According to PET-OMat-S (machine-learned potential), NiRu in P4/mmm has a volume of 12 Å^3/atom. According to DFT (PBE), Sr2HfSnO6 in I4/m has a volume of 14 Å^3/atom. According to PET-OMat-S (machine-learned potential), InGaNSb in P3m1 has a volume of 22 Å^3/atom. According to vdW-DF-C09, Ga2SeS in P-6m2 has a volume of 23 Å^3/atom. At the PET-OMat-S (machine-learned potential) level, AgCuCl2 in P3m1 (-2.4% biaxial strain in the (0001) plane) shows a volume of 22 Å^3/atom. According to GFN1-xTB (tight binding), beta-silicon nitride in P6_3/m has a volume of 11 Å^3/atom. When it is measured, the volume is 10.39 Å³/atom (150 K, diffraction). At the DFT-LDA level, CdNiO2 in R-3m shows a volume of 10 Å^3/atom. According to PET-OMat-S (machine-learned potential), thiospinel CuTi2S4 has a volume of 18 Å^3/atom. Experiment gives it a volume of 17.89 Å³/atom (293 K, diffraction). According to DFT (PBEsol), Pb2HfTiO6 in R3m has a volume of 13 Å^3/atom. According to DFT (PBE), TiNbCu2 in Pmm2 (at 4 GPa) has a volume of 15 Å^3/atom. According to DFT-LDA, Hf3TiS8 in Cmmm has a volume of 18 Å^3/atom. At the SevenNet-l3i5+D3(BJ) (machine-learned potential) level, Bi8Te9 in R-3m shows a volume of 34 Å^3/atom. In experiments on it, the volume is 34.02 Å³/atom (diffraction). According to PBE+D3(BJ), Ga2YB3N6 in P3m1 has a volume of 11 Å^3/atom. According to DFT (PBEsol), wurtzite beryllium telluride has a volume of 22 Å^3/atom. According to MACE-MPA-0 (machine-learned potential), MgTaNbO6 in P-421m (-0.8% uniaxial strain along [001]) has a volume of 12 Å^3/atom. According to r2SCAN meta-GGA, AgCu2Sb in F-43m (at 4 GPa) has a volume of 16 Å^3/atom. According to PBE+D3(BJ), ScSbSeTe2 in R3m has a volume of 28 Å^3/atom. According to PET-OMat-S (machine-learned potential), BaCd2P2 in P-3m1 (at 6 GPa) has a volume of 24 Å^3/atom. At the DFT (PBEsol) level, Y2CO in R-3m shows a volume of 15 Å^3/atom. At the DFT (PBEsol) level, ZrTi5N6 in C2/m (+0.5% uniaxial strain along [100]) shows a volume of 10 Å^3/atom. At the DFT (PBE) level, Sc5Ga2N7 in R-3m (+1% biaxial strain in the (0001) plane) shows a volume of 11 Å^3/atom. According to DFT-LDA, tungsten triselenide (WSe3) in Pm-3m has a volume of 28 Å^3/atom. According to MACE-MPA-0 (machine-learned potential), ZnBa2Ca2Pd3O8 in P4/mmm has a volume of 16 Å^3/atom. According to DFT (PBE), Hf3Si3N8 in P-6 (remark: doubtful) has a volume of 14 Å^3/atom. According to r2SCAN+rVV10, wurtzite CdTe in P63mc (-0.8% biaxial strain in the (0001) plane) has a volume of 34 Å^3/atom. In experiments on unstrained CdTe (F-43m), the volume is 34.01 Å³/atom (diffraction). According to DFT-LDA, AgGaSSe in R3m has a volume of 21 Å^3/atom. According to DFT (PBEsol), Cs2NaCoF6 in Fm-3m (remark: doubtful) has a volume of 16 Å^3/atom. At the SevenNet-l3i5 (machine-learned potential) level, SiSn in Fm-3m shows a volume of 23 Å^3/atom. At the PET-OMat-S (machine-learned potential) level, CoCu in P-6m2 (-1.6% uniaxial strain along [11-20]) shows a volume of 11 Å^3/atom. At the MACE-MPA-0 (machine-learned potential) level, MnNiSe2 in P-3m1 shows a volume of 17 Å^3/atom. At the DFT (PBEsol) level, Ge3Si3N8 in Cc (+3% biaxial strain in the (001) plane) shows a volume of 12 Å^3/atom. At the rSCAN level, HgTe in P63mc shows a volume of 36 Å^3/atom. Measurements on HgTe (F-43m) find a volume of 33.70 Å³/atom (diffraction).